Na4AlGe [P-3m1] | r2SCAN | atomic volume: 34.0 Å³/atom
RbNa(IO3)2 [P21/c] | r2SCAN | atomic volume: 18.2 Å³/atom
Dy3Pt4Ga4 [Immm] | r2SCAN | atomic volume: 18.6 Å³/atom
GeNi2PY [I4mm, #107] | r2SCAN | atomic volume: 14.9 Å³/atom
OPS3SrTl [Pnma, #62] | r2SCAN | atomic volume: 24.9 Å³/atom
As2CoCsRu [I-4m2, #119] | r2SCAN | atomic volume: 23.1 Å³/atom
Be2F5NO2 [C2, #5] | optB86b-vdW | atomic volume: 12.2 Å³/atom
Br2Ge [R-3m, #166] | r2SCAN+D4 | atomic volume: 29.8 Å³/atom; vs expt.: Br2Ge (P21/c): volume 30.49 Å³/atom (diffraction)
Ge2I2Te [P-3m1, #164] | vdW-DF-cx | atomic volume: 31.4 Å³/atom
LiN3Si2 [Cmc21, #36] | r2SCAN | atomic volume: 9.7 Å³/atom
BN [P-6m2, #187] | HSE06 | atomic volume: 12.1 Å³/atom; vs expt.: BN (F-43m): volume 5.91 Å³/atom (diffraction)
Y2TcSi2 [C2/m] | r2SCAN | atomic volume: 20.2 Å³/atom
GeNiSe [Pca21, #29] | r2SCAN+rVV10 | atomic volume: 16.1 Å³/atom
LaN2Ni2 [I-4m2, #119] | r2SCAN | atomic volume: 14.5 Å³/atom
Ac3Ra [Pm-3m, #221] | r2SCAN | atomic volume: 49.8 Å³/atom
AgAu [P-6m2, #187] | r2SCAN | atomic volume: 17.4 Å³/atom
CoSbTa [F-43m, #216] | r2SCAN | atomic volume: 17.4 Å³/atom
Cd2Mg2O9Ta2 [P-3c1, #165] | r2SCAN | atomic volume: 12.0 Å³/atom
IrTaTe4 [P21/m, #11] | r2SCAN+rVV10 | atomic volume: 27.2 Å³/atom
BPt2 [Pnnm, #58] | r2SCAN | atomic volume: 13.1 Å³/atom
Ga2Mg [Imma, #74] | r2SCAN | atomic volume: 18.5 Å³/atom; vs expt.: Ga2Mg (P63/mmc): volume 19.01 Å³/atom (diffraction)
C2O2RbZr3 [P63/mmc, #194] | r2SCAN | atomic volume: 14.2 Å³/atom
FN2SiTi [R3m, #160] | r2SCAN+rVV10 | atomic volume: 10.8 Å³/atom
Se2TaTl [P-6m2, #187] | r2SCAN | atomic volume: 23.2 Å³/atom